Task: estimate the PET-OMat-S (machine-learned potential) result for HfRu2In (Fm-3m).
Answer: G_H 77.56 GPa, VRH Young's modulus 203.2 GPa, elastic constant C11 270.3 GPa, elastic constant C12 132.3 GPa, elastic constant C44 83.82 GPa and Poisson's ratio (Voigt–Reuss–Hill average) 0.310

Task: estimate the r²SCAN result for rhombohedral InAl3NSb3 (R3m) (remark: without LO-TO splitting).
Answer: highest Γ-point phonon frequency 529 cm⁻¹

Task: estimate the r²SCAN result for monoclinic ordered CsPbBr1.5Cl1.5 (Cm).
Answer: atomic volume 36.5 Å³/atom

Task: estimate the DFT-LDA result for TiPd2 (I4/mmm) (+1% uniaxial strain along [100]) (remark: doubtful).
Answer: strain energy per atom -1.700 meV/atom

Q: What does r2SCAN+D3(BJ) give for rhombohedral Ti2PdAl3 (R-3m) (keeping the Zr2PdAl3 lattice)?
A: The density of states within about 0.2 eV of the Fermi energy is 0.498 states/eV per atom, the degree of spin polarisation around E_F is -12.97 % and the maximum local spin moment is 1.085 Bohr magnetons.

Task: estimate the GGA-PBEsol result for tetragonal ordered Sc0.5Al0.5N (P-4m2) (biaxially strained by -2% in the (001) plane).
Answer: calculated E_g^dir 2.940 eV

Task: estimate the MACE-MPA-0 (machine-learned potential) result for D022 VPd3 (biaxially strained by +2% in the (001) plane).
Answer: strain energy per atom 7.197 meV/atom and avg. in-plane stress (+ = tension) 3.647 GPa

Q: What does r²SCAN give for TiW3CN3 (Pmm2)?
A: The room-temperature resistivity is 23.7 μΩ cm.

Task: estimate the r²SCAN result for tetragonal NaCuC2 (P4/mmm) (-0.5% uniaxial deformation along [100]).
Answer: wavenumber of the lowest-lying optical phonon at the Brillouin zone centre (negative if imaginary) 98.84 cm⁻¹

Q: What does vdW-DF2 give for Co2AlSi (Fm-3m) (+0.8% biaxial strain in the (110) plane)?
A: The atomic volume is 11.7 Å³/atom.

Task: estimate the PET-OMat-S (machine-learned potential) result for NbCo4Al (F-43m).
Answer: E_f -0.24 eV per atom

Task: estimate the revTPSS result for PtS (P42/mmc) (-1% uniaxial strain along [100]).
Answer: calculated E_g^dir 0.493 eV
Experimentally, unstrained PtS (P42/mmc) has an optical gap of 1.4 eV (at an unstated temperature, by diffuse reflectance).